Be3CdSe2Te2 in R3m
functional: r2SCAN+SOC
volume: 22.7 A^3/atom

Cd$_{4}$S$_{3}$Se in P3m1
functional: TPSS
volume: 27.0 A^3/atom

ZrWAg in P4/nmm
functional: PET-OMAD-S (machine-learned potential)
volume: 17.8 A^3/atom

Y2H2SeS3 in Pm, +1.5% uniaxial strain along [010]
functional: rVV10
volume: 22.4 A^3/atom

kesterite-type Cu$_{2}$ZnGeTe$_{4}$, under uniaxial strain of -2% in the [100] direction
functional: SevenNet-l3i5 (machine-learned potential)
volume: 27.9 A^3/atom

CuSn$_{2}$ in Fm$\bar{3}$m
functional: PET-OMAD-S (machine-learned potential)
volume: 21.7 A^3/atom

BaMoN$_{2}$ in P4/nmm
functional: MS-B86bl
volume: 16.6 A^3/atom

CdSiP2 in I-42d, +3.6% uniaxial strain along [110]
functional: DFT-PBEsol
volume: 21.2 A^3/atom

ZrTiZn in I4mm
functional: DFT-PBEsol
volume: 17.7 A^3/atom

PtSi$_{2}$ in Fm$\bar{3}$m
functional: optB86b-vdW
volume: 16.3 A^3/atom

Ag$_{2}$LiRhH$_{6}$ in P$\bar{3}$m1
functional: r2SCAN+D3(BJ)-ATM
volume: 11.8 A^3/atom

FeLa$_{2}$TiO$_{6}$ in P2$_{1}$/c
functional: DFT-r2SCAN
volume: 12.4 A^3/atom

MgBeGe$_{2}$P$_{4}$ in I$\bar{4}$, (110) biaxial strain, ε = +1%
functional: DFT-HSE06
volume: 19.9 A^3/atom

InGa$_{5}$Bi$_{6}$ in P3m1, 4 GPa
functional: DFT-r2SCAN
volume: 30.6 A^3/atom

PtNiCu$_{2}$ in I$\bar{4}$m2
functional: PET-OMat-S (machine-learned potential)
volume: 12.6 A^3/atom

EuInAlGe$_{2}$ in P3m1
functional: DFT-HSE06
volume: 24.5 A^3/atom

rhombohedral KNbO$_{3}$, (0001) biaxial strain, ε = +1%
functional: SevenNet-0+D3(BJ) (machine-learned potential)
volume: 13.5 A^3/atom
observed: unstrained KNbO3 (P4mm): volume = 12.98 Å³/atom (diffraction)

gamma-Ge$_{3}$N$_{4}$, under uniaxial strain of -2% in the [001] direction
functional: DFT-r2SCAN
volume: 9.8 A^3/atom

Hg2ZnSTe2 in Cm
functional: DFT-r2SCAN
volume: 29.7 A^3/atom

MgYCu$_{2}$ in Fm$\bar{3}$m
functional: PET-OMAD-S (machine-learned potential)
volume: 17.7 A^3/atom

CdZn$_{3}$SeTe$_{3}$ in R3m, 8 GPa
functional: Stillinger-Weber (force field)
volume: 25.3 A^3/atom

β1-Ni$_{3}$Si
functional: WC
volume: 10.4 A^3/atom

tetragonal YC$_{2}$, (001) biaxial strain, ε = -2%
functional: rev-vdW-DF2
volume: 13.3 A^3/atom
observed: unstrained YC2 (I4/mmm): volume = 13.95 Å³/atom (diffraction)

Pb5C4Ge in I-4m2, -0.5% biaxial strain in the (001) plane
functional: DFT-PBEsol
volume: 20.7 A^3/atom

Co2NiAl in P4/mmm, at 12 GPa
functional: BEEF-vdW
volume: 10.9 A^3/atom

hexagonal diamond Si
functional: DFT (LDA)
volume: 19.8 A^3/atom
observed: Si (Fd-3m): volume = 20.02 Å³/atom (diffraction)

Al$_{3}$P$_{2}$As in Imm2, (100) biaxial strain, ε = +0.5%
functional: optB88-vdW
volume: 21.8 A^3/atom

CaGa$_{2}$Al$_{2}$ in P4/nmm
functional: PET-OMat-S (machine-learned potential)
volume: 20.6 A^3/atom
observed: CaGa2Al2 (I4/mmm): volume = 20.16 Å³/atom (diffraction)

ZnMoN$_{2}$ in P6$_{3}$/mmc
functional: DFT-r2SCAN
volume: 9.8 A^3/atom

Li$_{3}$TaS$_{4}$ in P$\bar{4}$3m
functional: rSCAN
volume: 28.2 A^3/atom

Sr$_{2}$IrZn in Cm
functional: DFT (LDA)
volume: 29.5 A^3/atom

WC-type ZrTe, under uniaxial strain of -1.5% in the [11$\bar{2}$0] direction
functional: CHGNet 0.3.0 (machine-learned potential)
remark: doubtful: it relaxed to a cell whose proportions differ from the given one's by over 8%
volume: 24.2 A^3/atom
observed: unstrained ZrTe (P-6m2): volume = 23.68 Å³/atom (diffraction)